DFT results

Formula  Space group  Case  Method  Remark  Result  lab value
the gas-phase dissociative ionization e⁻ + HOCH2CH2OH → CH2CH2OH⁺ (rearranged) + OH + 2 e⁻  -  parent molecule: ethylene glycol  B2GP-PLYP-D3(BJ)//ωB97X-D3(BJ)  this method's mean absolute error is over its lab check's limit  thermochemical threshold energy at 0 K 10.32 eV  -
Ni2Si  Pnma  interstitial F, under 1 bar each of HF and H2, if no compound forms  RPBE on rescaled r2SCAN geometries  not checked against measurements  log10 of the solubility in F atoms per host atom (100 °C) -57.6; log10 of the solubility in F atoms per host atom (400 °C) -34.1; log10 of the solubility in F atoms per host atom (800 °C) -23.0  -
Ir  Fm-3m  Ir vacancy  RPBE + defect scattering theory  -  residual resistivity in the dilute limit 4.40 μΩ cm per at.%  -
Hf(OMe)4 adsorbed on Si0.5Ge0.5(100)-(2×1), with one H on each dimer atom  -  coverage 0.82 per nm², intact  rev-vdW-DF2//r2SCAN+rVV10  not checked against measurements; one random arrangement of the alloy; counts from the monomer, though the vapour can be largely dimers; at best metastable, as a reacted form is lower in r2SCAN+rVV10  adsorption energy (negative if bound) -0.44 eV  -
pair of neutral F and Si atoms in vacuum  -  lowest electronic state found, spin-unrestricted  scalar-relativistic r2SCAN  -  expectation value of S² (1.4 Å apart) 0.76  -
RhCl(CO)2 adsorbed on Al/Rh-terminated RhAl(110) precovered with 11.9 H per nm²  -  1.01 nm² cell  rev-vdW-DF2  this method missed its lab check on clean surfaces; an adsorbed state may be short-lived; it may split as it lands  change in adsorption energy from the clean surface (positive if weaker) 0.34 eV  -
asymmetric grain boundary in MnP-type RhSi with boundary planes (1 0 1) and (1 1 -2) and a misorientation angle of 90°  -  -  r2SCAN meta-GGA  not checked against measurements  grain boundary energy 0.91 J/m²  -
bare Si(001)-(2×1) surface with rebonded SB steps  -  reaction NH3(g) → NH2* + H* (dissociative adsorption) at two neighbouring rebonded atoms at a step's foot (bare Si and bare Si), 4.73 nm² cell  r2SCAN+rVV10  its electronic state is in doubt; other bonds change too; the steps were kept buckled, though a level form with spins is lower in some methods  N-Si distance at the transition state (a bond that the reaction forms) 1.84 Å; H-Si distance at the transition state (a bond that the reaction forms) 1.85 Å; N-H distance at the transition state (a bond that the reaction breaks) 1.39 Å; lower bound on the transition state's imaginary frequency 1299 cm-1  -
bare TiN(100) surface  -  surface Ti atom (bonded to 5 N, and to O of the adsorbate; 0.1 Å below the adsorbate-free surface's top heavy atom; one of 4 alike) beside intact adsorbed Hf(OMe)4, coverage 0.86 per nm²  r2SCAN ΔSCF on r2SCAN+rVV10 geometries  its lab check passed, but had no case like this  core-level Ti 2p3/2 binding-energy shift (relative to the substrate's own line) 0.08 eV; initial-state part of the Ti 2p3/2 shift (relative to the substrate's own line) 0.16 eV; final-state (screening) part of the Ti 2p3/2 shift (relative to the substrate's own line) -0.08 eV  -
a-SiO2 with a surface OH coverage of 4.1 per nm²  -  reaction O-[C3H9Si]* + TaCl5 → O-TaCl4* + [C3H9Si]Cl at a full inhibitor layer of (dimethylamino)trimethylsilane (bound by SiMe3(NMe2) + H* → SiC3H9* + C2H7N; 2.8 per nm²), less one molecule per cell,, 1.45 nm² cell, gas at 10 Pa  transition-state theory on r2SCAN+rVV10  not checked against measurements; one patch of a glass that a learned potential made; the slab has a lower form; with estimated vibrations  log10 of the prefactor of the reaction from the adsorbed state in s⁻¹ (400 °C) 13.2; log10 of the rate constant of the reaction from the adsorbed state in s⁻¹ (400 °C) -0.4  -
loss of one H atom from adsorbed CH3CNCH3 to the Al/Ni-terminated NiAl(110) surface, leaving CH3NCCH2* and H*  -  -  harmonic transition-state theory on RPBE//rev-vdW-DF2  -  log10 of the forward rate constant in s⁻¹ (200 °C) 0.3; log10 of the forward rate constant in s⁻¹ (300 °C) 2.4; log10 of the forward rate constant in s⁻¹ (400 °C) 3.9; log10 of the backward rate constant in s⁻¹ (300 °C, per site at unit coverages) 5.1  -
anatase TiO2  I41/amd  Al on Ti's site next to a vacancy of O, charge +2, spin 1/2, about C1 symmetry, nucleus: O with 3 Ti at 1.93 to 2.00 Å, 2.71 Å from the atom with the most spin  r2SCAN on HSE06 geometries  the defect's images may have set the spin's place  quadrupole coupling eQVzz/h of ¹⁷O -0.98 MHz; net spin on the atom (in its Voronoi cell) 0.047 electrons  -
Hf1 O4 Zr1  Cmmm  interstitial W atom, in the growth that favours it most, with chemical potentials relative to the elements of 0 eV for W  r2SCAN with HSE06 band edges  a lower state may be missing; an unsure finite-size correction; not checked against measurements  formation energy with Fermi level at valence band top (charge +6) -12.75 eV; formation energy with Fermi level at valence band top (charge +5) -10.48 eV; formation energy with Fermi level at valence band top (charge +4) -8.03 eV; formation energy with Fermi level in mid gap 2.57 eV  -
gallium zinc oxide (amorphous, 1 Ga per 5 Zn)  -  O atom (bonded to 4 Zn; 3.16 Å from the defect) at an O vacancy (charge +2; the missing O was bonded to 1 Ga and 2 Zn; nearest metals Zn at 2.3 Å, Zn at 2.6 Å, Zn at 2.7 Å, Zn at 2.7 Å and Ga at 3.1 Å)  LAK on r2SCAN geometries  such values missed their lab check; a learned potential made the glass; includes a lasting rearrangement of the glass  quadrupole coupling C_Q of ¹⁷O -2.42 MHz  -
Pt1 Si1  Pnma  Ti substituting for Pt  RPBE + defect scattering theory  not checked against measurements; the crystal distorts easily, so it may depend on the cell  residual resistivity in the dilute limit (averaged over directions) 58.0 μΩ cm per at.%  -
InGaZnO4 quenched into the amorphous state at 270 K ps⁻¹  -  In atom (with a share of the trapped electrons; neighbours O at 2.22, 2.32 and 2.52 Å; nearest metal Zn at 3.06 Å; 3.89 Å from the defect) at interstitial H (charge -1; as a hydroxyl; nearest metals Zn at 2.4 Å, Ga at 2.4 Å, Ga at 2.8 Å, Ga at 3.4 Å and Ga at 3.6 Å)  LAK on r2SCAN geometries  such values missed their lab check, which had only other elements; a learned potential made the glass; metals trap two of the electrons, and in HSE06 such forms are almost never as stable as charge +1; includes a lasting rearrangement of the glass  quadrupole coupling C_Q of ¹¹⁵In -273 MHz; field-gradient asymmetry η 0.50  -
gaseous Ru(Me-amd)2(CO)  -  name: carbonylbis(N,N'-dimethylacetamidinato)ruthenium  ωB97M-V without VV10//ωB97X-D3(BJ)  not checked against measurements  mean static electronic polarizability 27.4 Å³  -
La2 Sn1 Zn5  Cmcm  axes a < c < b  r2SCAN meta-GGA  -  lattice constant a 4.541 Å; lattice constant b 16.722 Å; lattice constant c 9.101 Å  a = 4.551, b = 16.753, c = 9.134 Å (200 K, diffraction, on the paper's own axes)
breakdown of surface-bound Al(C2H5)3 to adsorbed Al(C2H5)2 and C2H5 fragments on Al-terminated θ-CuAl2(001) already covered by 1.1 × 10¹⁴ acac ligands/cm²  -  1.83 nm² cell, acac: acetylacetonate  harmonic transition-state theory on RPBE//rev-vdW-DF2  may be too fast, as any rise to the separated fragments isn't counted  log10 of the reaction probability per collision from the gas (300 °C, if the layer doesn't block it) -8.4  -
non-crystalline In–Ga–Zn oxide with [In]:[Ga]:[Zn] = 1:2:1  -  O atom (bonded to 2 Ga and 1 Zn; 3.92 Å from the defect) at interstitial H (charge +1; as a hydroxyl; nearest metals Ga at 2.4 Å, Ga at 2.4 Å, Ga at 2.7 Å, Ga at 2.8 Å and Ga at 3.2 Å)  HSE06 on r2SCAN geometries  such values missed their lab check; a learned potential made the glass; includes a lasting rearrangement of the glass  quadrupole coupling C_Q of ¹⁷O 6.20 MHz  -
wurtzite GaN  -  diffusion of interstitial Pt, path: the lowest for long-range travel within one plane, charge 0  r2SCAN meta-GGA  not checked against measurements  migration barrier at a hydrostatic volume change of -1.5% 1.185 eV; migration barrier at a hydrostatic volume change of +1.5% 1.147 eV; migration barrier at -2% biaxial strain in the (001) plane 1.246 eV; migration barrier at +2% biaxial strain in the (001) plane 1.033 eV; migration barrier at -1% strain under uniaxial stress along [100] in the most favourable orientation 1.158 eV; migration barrier at +1% strain under uniaxial stress along [100] in the most favourable orientation 1.138 eV  -
2×1-reconstructed clean Ge(001) surface at +1.5% biaxial in-plane strain  -  reaction Si2H6(g) → SiH3* + SiH3* (dissociative adsorption; the two halves go to facing atoms of two dimer rows) at whichever two nearby dimer atoms give the lowest path (bare Ge and bare Ge), 2.64 nm² cell  r2SCAN+rVV10  not checked against measurements  adsorption energy before reaction (negative if bound) -0.55 eV; reaction energy (from the separated reactants to the product, at the best site found) -1.98 eV  -
wurtzite ZnO containing 66.7 at.% magnesium relative to total cations  -  (0001) film at -3% biaxial strain, one quasi-random Mg32Zn16O48 cell, single domain  DFT-LDA  not checked against measurements  elastic constant C11 221 GPa; elastic constant C12 133 GPa; elastic constant C13 112 GPa; elastic constant C33 244 GPa; elastic constant C44 37 GPa  -
indium zinc oxide (amorphous, 1 In per 5 Zn)  -  O atom (bonded to 3 In and 1 Zn; 3.17 Å from the defect) at an O vacancy (charge 0; the missing O was bonded to 3 In and 2 Zn; nearest metals In at 1.5 Å, Zn at 2.2 Å, Zn at 2.3 Å, In at 2.6 Å and In at 2.6 Å)  r2SCAN meta-GGA  not checked against measurements; a learned potential made the glass; with the core hole its sign may differ  initial-state O 1s binding-energy shift (relative to its element's mean in the defect-free film) 0.01 eV; initial-state O 1s binding-energy shift (relative to the same atom without the defect) 0.01 eV  -
(Ca, W) co-doped monoclinic ZrO2 (P21/c) with 6.25% Ca and 6.25% W on the cation sites  -  stress-free, one quasi-random Zr28Ca2W2O64 cell  HSE06 hybrid DFT  -  mean static permittivity (at fixed strain) 20.8; lowest principal static permittivity (at fixed strain) 17.0; middle principal static permittivity (at fixed strain) 21.9; highest principal static permittivity (at fixed strain) 23.5  -
the gas-phase dissociation BCl2(NEt2)⁺ → BCl2⁺ + NEt2  -  -  ωB97M-V//ωB97X-D3(BJ)  not checked against measurements  dissociation energy at 0 K 3.73 eV  -
cubic In2O3  -  Al substituting for In complexed with an interstitial H atom, charge +1, on the In site with 6 O at 2.18 Å, atom: In with 6 O at 2.10 to 2.62 Å, 3.4 Å from the defect  r2SCAN meta-GGA  -  Bader charge of In (ground state) 1.91 e; change in the Bader charge of In (from the perfect crystal) -0.02 e  -
pristine Ru(0001)  -  (cyclopentadienyl)tris(dimethylamido)hafnium adsorbed on a full inhibitor layer of 3-hexyne (bound by hexyne → C6H9* + ½ H2; 3.2 per nm²), 1.57 nm² cell, gas at 10 Pa  transition-state theory on optB88-vdW//r2SCAN+rVV10  not checked against measurements; with estimated vibrations  log10 of the equilibrium fractional coverage by the intact molecule, ignoring reactions (250 °C) -6.1  -
aqueous equilibrium [CoF3(H2O)2]⁻ ⇌ [CoF3(OH)]²⁻ + H2O + H⁺  -  -  LC-ωPBE-D3(BJ)/SMD//B3LYP-D4 with no outer waters and a literature proton hydration energy  the same calculation in ωB97M-V/SMD missed its lab check; the method's mean absolute error on like measurements is 4.1 log units  pKa at 25 °C 12.0  -
substitutional nitrogen impurity (N_O) in an amorphous oxide of In and Ga in the atomic ratio 1:5  -  at an O site originally bonded to Ga at 1.85 Å, Ga at 1.86 Å, In at 2.18 Å  HSE06 hybrid DFT  a learned potential made the glass; not checked against measurements, and a related check on crystals missed; a single hole may be bound too weakly; one site in one model  effective correlation energy U 0.05 eV  -
InMe3 adsorbed on fluorinated wurtzite ZnO(10-10), with 11.9 F per nm²  -  coverage 0.75 per nm², intact  r2SCAN+rVV10  partly dissociated, with a bond stretched by over 18%; the surface is metastable, as it has a lower form; at best metastable, as a reacted form is lower in r2SCAN+rVV10; a bond of the surface opens  deformation energy of the surface 1.75 eV; deformation energy of the adsorbate 2.12 eV; interaction energy of the deformed adsorbate and surface -5.33 eV; nonlocal dispersion term of the adsorption energy -0.36 eV  -
Mg adatom on porous free-standing graphene lacking one six-atom ring, the 6 dangling-bond edge atoms each capped by one H  -  where it lands  r2SCAN+rVV10  -  Bader charge of Mg 0.13 e; Hirshfeld moment of Mg 0.00 μB; net spin moment 0 μB; shortest Mg-H distance 3.37 Å; shortest Mg-C distance 3.95 Å  -